First-principles data

Task: estimate the DFT-r2SCAN result for rhombohedral O4PdPtZn2 (R-3m, No. 166) (superlattice, 2/2 stacking).
Answer: volume 11 Å³ per atom

Task: estimate the DFT-r2SCAN result for Hf2As (I4/mmm).
Answer: volume 19 Å³ per atom

Q: What does DFT-r2SCAN give for tetragonal CuMg2Ru (P4/mmm, No. 123)?
A: The volume is 15 Å³ per atom.

Q: What does EAM (force field) give for orthorhombic CoCuFeNi (Pmn2_1, No. 31) (superlattice, 2/2 stacking)?
A: The volume is 11 Å³ per atom.

Q: What does DFT-r2SCAN give for hexagonal Ni2SbY (P6_3/mmc, No. 194)?
A: The volume is 17 Å³ per atom.

Q: What does DFT-HSE06 give for Pd2AgGa (P4/mmm)?
A: The volume is 15 Å³ per atom.

Q: What does DFT-r2SCAN give for tetragonal Au2Ti (I4/mmm, No. 139)?
A: The volume is 17 Å³ per atom.
Measurements on it find a volume of 16.74 Å³/atom (diffraction).

Task: estimate the HSE06+D3 result for 4H-Se2Sn.
Answer: volume 27 Å³ per atom
Experiment gives Se2Sn (P-3m1) a volume of 25.73 Å³/atom (diffraction).

Task: estimate the DFT-r2SCAN result for hexagonal Pt3Ta (P-6m2, No. 187).
Answer: volume 16 Å³ per atom
As measured, Pt3Ta (Pmmn) has a volume of 15.39 Å³/atom (diffraction).

Task: estimate the AM05 result for monoclinic AsNb2P (Cm, No. 8).
Answer: volume 16 Å³ per atom

Q: What does DFT-PBEsol give for tetragonal GeHf2O8Si (I-4m2, No. 119) (superlattice, 1/1 stacking)?
A: The volume is 11 Å³ per atom.

Task: estimate the DFT-PBEsol result for monoclinic AuCa2O3 (C2/m, No. 12).
Answer: volume 14 Å³ per atom

Task: estimate the PET-OMAD-S (machine-learned potential) result for Ti3S (Cmcm).
Answer: volume 15 Å³ per atom

Task: estimate the DFT-r2SCAN result for HfTiAs (Cmm2) (2 + 2 superlattice).
Answer: volume 18 Å³ per atom

Q: What does MACE-MPA-0 (machine-learned potential) give for orthorhombic AuPd4 (Immm, No. 71)?
A: The volume is 16 Å³ per atom.

Q: What does MACE-MPA-0 (machine-learned potential) give for tetragonal CaSe2Y (P4/mmm, No. 123)?
A: The volume is 25 Å³ per atom.

Task: estimate the DFT-r2SCAN result for Lu (P63/mmc).
Answer: volume 29 Å³ per atom
Experimentally, Lu (P63/mmc) has a volume of 29.50 Å³/atom (diffraction).

Task: estimate the r2SCAN+D3(BJ) result for monoclinic AuO2P (Pm, No. 6).
Answer: volume 15 Å³ per atom

Q: What does DFT-PBEsol give for V4PdIn (Cmmm)?
A: The volume is 14 Å³ per atom.

Q: What does DFT-r2SCAN give for tetragonal AuCu2GaSe4 (I-42m, No. 121)?
A: The volume is 22 Å³ per atom.

Task: estimate the DFT (LDA) result for trigonal BrClH2O2Pb2 (P3m1, No. 156).
Answer: volume 18 Å³ per atom

Q: What does SevenNet-0 (machine-learned potential) give for C15 Al2Sc (Fd-3m, No. 227)?
A: The volume is 18 Å³ per atom.

Q: What does WC give for SrO (P63/mmc)?
A: The volume is 16 Å³ per atom.
Experimentally, SrO (Fm-3m) has a volume of 14.99 Å³/atom (diffraction).

Task: estimate the DFT-HSE06 result for Mg2TaPt3 (P4/mmm).
Answer: volume 16 Å³ per atom